VNbRh6 (P4/mmm) by DFT (r2SCAN) → room-temperature resistivity 10.4 μΩ·cm
La6MoSe12 (R-3) by hybrid DFT (HSE06) → computed Eg (direct) 0.704 eV
RhPt2Sn (P4/mmm) by WC → density of electronic states g(E) within roughly 0.2 eV on either side of the Fermi level 0.637 states/eV per atom, average Fermi velocity 3.008 10⁵ m/s
In3GaP3Sb (R3m) by DFT (r2SCAN) → E_form -0.34 eV per atom
orthorhombic indium(II) sulfide by DFT (PBEsol) → volume per atom 23.1 Å³ per atom [expt.: volume 23.29 Å³/atom (diffraction)]
KLi5Bi2 (P3m1) by DFT (r2SCAN) → softest optical mode frequency at q = 0 (negative if unstable) 30.97 cm^-1
AgO2 (Immm) by optB88-vdW → volume per atom 13.3 Å³ per atom
Sr2TaNO3 (Cmcm), -3.6% (010) biaxial strain by DFT (PBEsol) → mean in-plane stress σ∥ (positive = tensile) -10.64 GPa
Zn2SiO4-V (Imma) by DFT (r2SCAN) → computed energy gap 2.98 eV [expt.: Zn2SiO4 (willemite, R-3): band gap 5.4 eV]
LiMgGaO3 (Imm2) by DFT (r2SCAN) → average electron effective mass 0.36 m0
Ta2WRu (Fm-3m) by rMS-RPBEl → volume per atom 16.1 Å³ per atom
CsKMnF2Cl4 (I-4m2) by DD-r2SCANH → computed energy gap 3.35 eV